rock-salt MnTe | r2SCAN+rVV10 | E_form: -0.51 eV/atom [observed: MnTe (P63/mmc): formation enthalpy = -111.3 kJ/mol (powder, 298 K, calorimetry)]
Dy2GeCl2 (R-3m) | HSE06+D3 | calculated density: 6.20 g/cm3 | signed distance to the hull of all other phases (positive above): 15 meV atom⁻¹
LiLa3Se4 (Pm-3m) | r2SCAN+rVV10 | compression modulus: 67 GPa
MoN (P63/mmc) | DFT (r2SCAN) | lowest principal value of ρe-ph at 300 K from r2SCAN with any correction for spin-orbit interaction: 14.05 micro-ohm cm